crystal, symmetry, case, method, remark, result, experiment
V2Nb3N5, No. 38, +1% biaxial strain in the (100) plane, PET-OMat-S (machine-learned potential), -, cell volume per atom 10.3 Å3/atom, -
rhombohedral MoS2, -, -, PET-OMat-S+D3(BJ) (machine-learned potential), -, cell volume per atom 17.5 Å3/atom, volume 17.61 Å³/atom (diffraction)
Zn3SeTe2, P-3m1, -, PET-OMAD-S (machine-learned potential), -, lowest zone-center optical phonon frequency (negative if imaginary) -29.64 1/cm, -
HfTi4N5, I4/m, -4.5% biaxial strain in the (100) plane, r2SCAN, -, density of states N(E) averaged over approximately E_F ± 0.2 eV 0.388 states/eV per atom; strain energy per atom 91.27 meV per atom; average in-plane stress (tensile positive) -35.27 GPa, -
WMoO6, -, sheet, PBE, doubtful, electron affinity χ 7.32 eV, -
AlInSc2O6, No. 146, -, LDA, -, calculated minimum direct band gap 3.918 eV, -
AlIr4Ti, No. 216, -, PBEsol, -, formation energy from the elements -0.17 eV/atom, -
Al2BiLaO6, No. 155, -, r2SCAN, -, conduction-band effective mass 0.33 m0, -
hcp Ag, P63/mmc, +3% biaxial strain in the (0001) plane, EAM (force field), -, lowest zone-center optical phonon frequency (negative if imaginary) 84.17 1/cm, -
cubic TiBaO3, No. 221, -, PBE, -, a-axis lattice constant 4.033 Å; mass density 5.902 g/cm^3; mean NN distance 2.184 Å; min. NN distance for Ti 2.017 Å, "a = 4.012 Å (perovskite), density 6.02 g/cm³ (cubic)"
VCl2, No. 12, -2% biaxial strain in the (001) plane, PBE+D3(BJ), -, longest V–X distance (X = first-shell neighbor) 2.444 Å; out-of-plane strain normal to (001) 1.559 %, -
SnPbO2, No. 99, +2.4% biaxial strain in the (001) plane, LDA, -, calculated band gap 0.68 eV, -
YAgO2, No. 194, -1.5% biaxial strain in the (11-20) plane, PBEsol, -, calculated minimum direct band gap 2.950 eV, -
GaTiSb, No. 43, +0.75% shear strain between [001] and [010], LDA, -, density of states N(E) averaged over approximately E_F ± 0.2 eV 0.387 states/eV per atom, -
FeCaOS, No. 36, -, PBE, -, cell volume per atom 16.9 Å3/atom, "FeCaOS (P63mc): volume 17.29 Å³/atom (293 K, diffraction)"
Pt3TaS2Se6, No. 6, -2% biaxial strain in the (010) plane, PBE+D3(BJ), -, a-axis lattice constant 8.064 Å; b 3.648 Å; lattice parameter c 8.095 Å; mass density 9.179 g/cm^3; mean NN distance 2.455 Å; minimum distance from Se to its nearest neighbors 2.473 Å, -
Na3SbSeS3, No. 160, -2.25% biaxial strain in the (0001) plane, GW (G₀W₀@PBE), -, calculated minimum direct band gap 3.192 eV, -
Ni4PdCoFe2, No. 12, -0.75% uniaxial strain along [010], PBE, -, longest Pd–X distance (X = first-shell neighbor) 2.567 Å; mean lateral strain ε_lat 0.289 %, -
LiZnH2, P4/mmm, -, r2SCAN, -, formation energy from the elements -0.03 eV/atom, -
PbSrCl4, No. 166, +3% uniaxial strain along [11-20], PBE, -, strain energy per atom 1.992 meV per atom; uniaxial stress (tension positive) 0.734 GPa, -
Co6V7B2C6, No. 175, -, PBE, -, cell volume per atom 9.7 Å3/atom, -
FeMnAs, No. 189, -1.5% biaxial strain in the (10-10) plane, PET-OMat-S (machine-learned potential), -, cell volume per atom 12.9 Å3/atom, unstrained FeMnAs (P-62m): volume 13.38 Å³/atom (diffraction)
TiZrO4, No. 119, -, PBEsol, -, formation energy from the elements -3.28 eV/atom, "TiZrO4 (alloy, Pbcn): formation enthalpy -2024 kJ/mol, or -3.497 eV/atom (298 K, oxide-melt solution calorimetry)"
HfTe2, No. 164, -, PBE+rVV10L, -, calculated band gap 0.00 eV, -
Al2KRbF8, No. 65, -, PBEsol, -, conduction-band effective mass 0.51 m0, -
Te, P3121, -, HSE06@PBE, -, calculated band gap 0.69 eV, band gap 0.33 eV
GeS, -, isolated sheet, LDA, doubtful: it relaxed to a cell whose proportions differ from the given one's by over 8%; without LO-TO splitting, highest-frequency Γ mode without LO–TO splitting 330 1/cm, -
AlIn2Sc3N6, No. 12, -0.8% biaxial strain in the (001) plane, PBEsol, -, calculated minimum direct band gap 1.337 eV, -
GeBi4Te7, No. 164, -1.5% uniaxial strain along [1-100], GFN1-xTB (tight binding), without LO-TO splitting, highest-frequency Γ mode without LO–TO splitting 196 1/cm, -
Co2NF, No. 115, at 5 GPa, PBEsol, -, cell volume per atom 9.7 Å3/atom, -
ZnSnS2, No. 187, -, LDA, -, calculated minimum direct band gap 1.296 eV, -
Co3Ni2Cu3Al8, Pmm2, at 20 GPa, r2SCAN, -, calculated band gap 0.00 eV, -